DFT results

AlNbO4 in P2/c was studied in HISS, where its volume per atom equals 9.9 A^3/atom.
CuMgCsSe2 in Cmme was studied in MACE-MPA-0 (machine-learned potential), where its lowest zone-center optical phonon frequency (negative if imaginary) equals -41.76 1/cm.
Mg4SiGeO8 in I-4 was studied in r2SCAN, where its static dielectric constant equals 8.7.
Within rev-vdW-DF2, Pd3Cs2Se4 in Fmmm is found to have a calculated band gap Eg of 0.89 eV.
WMo7 in I4/mmm was studied in PBEsol, where its lowest zone-center optical phonon frequency (negative if imaginary) equals 136.7 1/cm, its ab-plane electron-phonon resistivity at 300 K equals 5.926 micro-ohm cm, its phonon-induced electrical resistivity in the c direction at 300 K equals 6.371 micro-ohm cm, its total EPC strength λ equals 0.405 and its electronic mean free path at T = 300 K equals 12.07 nm.
Within RPA@r²SCAN, AgCaO2 in P4/mmm (remark: doubtful: it includes the strain energy of another functional's geometry) is found to have a heat of formation of -1.56 eV per atom.
RhNi2Ag3 in P4/mmm (on the lattice of RhNi2Zn3) was studied in LDA, where its calculated band gap Eg equals 0.00 eV.
FeB-type TiSi in Pnma (-1% biaxial strain in the (001) plane) was studied in r2SCAN, where its lattice constant a equals 6.441 Å, its b equals 3.597 Å, its lattice parameter c equals 5.013 Å, its calculated density equals 4.343 g/cm^3, its ⟨dNN⟩ equals 2.466 Å and its shortest Ti nearest-neighbour distance equals 2.554 Å. In experiments on TiSi (Pnma), a = 6.55, b = 3.64, c = 4.99 Å (published cell of synthetic TiSi, on the paper's own axes). In experiments on unstrained TiSi (yeite, FeB type, Pnma), the density is 4.24 g/cm³ (single crystal, calculated from EBSD cell and empirical formula).
HfTiN2S in I4mm was studied in AM05, where its calculated band gap Eg equals 0.65 eV.
SnZnF6 in P312 was studied in HSE06, where its calculated band gap Eg equals 6.24 eV.
Zn5MgTeSSe4 in Cm was studied in PBEsol, where its volume per atom equals 23.3 A^3/atom.
Within r2SCAN, Ga3AlP2Sb2 in C2 (-1% biaxial strain in the (100) plane) (remark: without LO-TO splitting) is found to have a highest phonon wavenumber at q = 0 (without LO–TO splitting) of 428 1/cm.
GaAgSc in P-6m2 was studied in PBEsol, where its bulk modulus B equals 97 GPa.
Within r2SCAN, InLu2Ge in Amm2 is found to have a total EPC strength λ of 0.382 and an electronic mean free path at T = 300 K of 6.282 nm.
Within PBEsol, Ge5Si3 in Cm (+2% biaxial strain in the (010) plane) is found to have a volume per atom of 22.3 A^3/atom.
Within r2SCAN, Ga2IrRuLu in I-4m2 is found to have a volume per atom of 17.4 A^3/atom.
AlGa2InSb4 in I-4 was studied in LDA, where its heat of formation equals -0.15 eV per atom.
LiPd2Sn in Fm-3m was studied in MS2, where its volume per atom equals 15.3 A^3/atom. When LiPd2Sn (Fm-3m) is measured, the volume is 15.36 Å³/atom (diffraction).
V2NbTa3N6 in P-6 was studied in PBEsol, where its volume per atom equals 10.5 A^3/atom.
MoTa2ZrSi2 in Cm was studied in HSE06, where its calculated band gap Eg equals 0.00 eV.
ZnCN2 in I-42d (-1.5% uniaxial strain along [110]) was studied in PBEsol, where its volume per atom equals 12.9 A^3/atom. Measurements on unstrained ZnCN2 (I-42d) find a volume of 13.16 Å³/atom (293 K, diffraction).
Within PBEsol, AlTiIrNb in F-43m (remark: not the ground state) is found to have a lowest zone-center optical phonon frequency (negative if imaginary) of 144.2 1/cm.
Within PBEsol, Au2RaCl6 in Immm is found to have a bulk modulus B of 32 GPa.
α-FeBiO3 (-1% biaxial strain in the (0001) plane) was studied in MACE-MPA-0 (machine-learned potential), where its E_strained − E_unstrained equals 2.381 meV per atom and its average in-plane stress (σxx + σyy)/2 (tensile > 0) equals -2.925 GPa.
SnSrK2Te4 in I-42m (+1.5% uniaxial strain along [100], other dimensions held) was studied in PBEsol (remark: doubtful), where its average high-frequency dielectric constant equals 7.243 and its orientationally averaged refractive index in the long-wavelength limit equals 2.691.
Within PBEsol, CaHfN2 in R-3m is found to have a volume per atom of 12.8 A^3/atom.
Sn2Pb3S4Se in R3m (-1.6% biaxial strain in the (0001) plane) was studied in r2SCAN (remark: without LO-TO splitting), where its highest phonon wavenumber at q = 0 (without LO–TO splitting) equals 239 1/cm.
Within PBEsol, CdSiPSb in I212121 is found to have a polycrystalline shear wave velocity of 2.441 km s⁻¹ and a Debye temperature ΘD from the average sound velocity of 277.5 K.
Li3H2F in Immm was studied in HSE06, where its volume per atom equals 8.1 A^3/atom.
Within PBEsol+DMFT, SnIrTiLi in F-43m is found to have a calculated band gap Eg of 0.93 eV.
Within PBEsol, AlIn2Sc2N5 in C2/m is found to have a polycrystalline shear wave velocity of 4.506 km s⁻¹ and a Debye temperature ΘD from the average sound velocity of 665.0 K.
GaTlSSe in P63mc was studied in PET-MAD-S 1.6+D3(BJ) (machine-learned potential), where its elastic stiffness c44 equals 11.00 GPa and its ν (Hill average) equals 0.264.